First-principles data

At the r2SCAN level, YEuSi2O7 [C2] shows an E_hull of 10 meV atom⁻¹, an atomization energy per atom of 6.56 eV atom⁻¹ and a crystal density of 4.64 g/cm^3.

According to r2SCAN, ScCuGe [P63mc] has a formation energy per atom of -0.71 eV atom⁻¹.

According to r2SCAN, PtAsSe [P213] has an ε″ (interband, 3 eV) of 15 and an ε″ (interband, 5 eV) of 9.8.

At the r2SCAN level, BiO2 [Pmc21] shows an average volume per atom of 17.6 Å^3/atom. When BiO2 (P21/m) is measured, the volume is 23.80 Å³/atom (298 K, diffraction).

According to r2SCAN, Al9Mg4CuSi9O36 [P2] has a modulus of elasticity in shear of 53.8 GPa, a modulus of elasticity in tension of 142 GPa, a Poisson coefficient of 0.32, a crystal density of 2.63 g/cm^3, a bulk modulus B of 128 GPa and a universal anisotropy factor AU of 0.11.

At the HSE06 level, Cu4AgF7 [Imm2] shows a calculated bandgap of 1.50 eV.

According to r2SCAN, Hf3Rh4Si4 [Immm] has a Hf 5d orbital occupancy per atom of 3.1, an EF-referenced center of mass of the occupied Hf 5d partial DOS of -2.92 eV, a Rh 4d orbital occupancy per atom of 8.3, an EF-referenced center of mass of the occupied Rh 4d partial DOS of -3.33 eV, a Si 3p orbital occupancy per atom of 2.9 and an EF-referenced center of mass of the occupied Si 3p partial DOS of -4.02 eV.

At the r²SCAN+rVV10 level, C12H13N3O2S [P-1] shows a nearest-neighbour H–N distance of 1.02 Å, a nearest-neighbour C–H distance of 1.08 Å, a nearest-neighbour C–N distance of 1.33 Å, a distance between nearest carbon atoms of 1.37 Å and a nearest-neighbour O–S distance of 1.44 Å.

At the r²SCAN+rVV10 level, PuYRbBr6 [P-31c] shows a valence-band separation Ev1 − Ev2 within the VBM spin channel of 0.00 eV.

According to r²SCAN+rVV10, Y2CeI6 [C2/m] has an average electron effective mass of 1.30 m₀.

At the r2SCAN level, W6NbZr [P4/mmm] shows a CIELAB lightness L* of 79, an a* of 3, a b* value of 1 and a CIELAB chroma C* of 3.

According to r2SCAN, CrRh2Ge [P4/mmm] has an average volume per atom of 13.8 Å^3/atom.

According to r2SCAN, EuB2F8 [C2/m] has a mean Bader basin volume V_Bader of Eu of 18.4 Å^3, a mean Bader basin volume V_Bader of B of 1.0 Å^3 and a mean Bader basin volume V_Bader of F of 13.3 Å^3.

According to r2SCAN, CuFe2Ge2 [Pmma] has an ε″ (interband, 0.5 eV) of 36, an ε″ (interband, 0.75 eV) of 33, an ε″ (interband, 1 eV) of 30, an ε″ (interband, 1.25 eV) of 28, an ε″ (interband, 1.5 eV) of 24 and an ε″ (interband, 2 eV) of 24.

At the r2SCAN level, Ca(AsF6)(BF4) [Pnma] shows a mean Bader effective charge QB of Ca of 1.78 e, a mean Bader effective charge QB of B of 2.53 e, a mean Bader effective charge QB of As of 3.30 e and a mean Bader effective charge QB of F of -0.76 e.

At the r2SCAN level, Ba3Mg2 [P-3m1] shows a Ba 5p orbital occupancy per atom of 6.0 and an EF-referenced center of mass of the occupied Ba 5p partial DOS of -14.59 eV.

At the r2SCAN level, Ga4NiSc5 [P4/mmm] shows a mean Bader basin volume V_Bader of Sc of 11.9 Å^3, a mean Bader basin volume V_Bader of Ni of 21.7 Å^3 and a mean Bader basin volume V_Bader of Ga of 24.8 Å^3.

According to r2SCAN, Mg6YLa [R-3m] has a bulk modulus B0 of 40 GPa.

At the r²SCAN + spin-orbit coupling level, RaNa2Cl4 [Cmcm] shows a SOC-induced valence-band spin splitting of 0.00 meV, a spin-splitting parameter α of the valence band of 0.00 eV Å, a spin-orbit-induced spin splitting in the conduction band of 0.00 meV and a CB spin-splitting coefficient α of 0.00 eV Å.

According to r²SCAN+U shifted to the HSE06 gap, MnNiY2O6 [P21/c] has a n at 589 nm along the indicatrix axis 17° from the crystallographic c axis of 2.38, a n (λ = 589 nm, E at 18° to a) of 2.41 and a refractive index n along [010] at λ = 589 nm of 2.44.

At the r2SCAN level, Pd8GaTe2 [Immm] shows a DOS at the Fermi level of 0.51 per eV per atom.

At the r2SCAN level, La10Sn3P3 [P-62m] shows a mean Bader basin volume V_Bader of La of 27.1 Å^3, a mean Bader basin volume V_Bader of Sn of 39.6 Å^3 and a mean Bader basin volume V_Bader of P of 32.3 Å^3.

According to r2SCAN, Pd8CrV2 [C2/m] has an average volume per atom of 14.7 Å^3/atom.

At the GW (G0W0@r²SCAN) level, Mg2NiO4 [Imma] shows a quasi-particle pole strength at the valence band top of 0.69 and a Z_CBM of 0.68.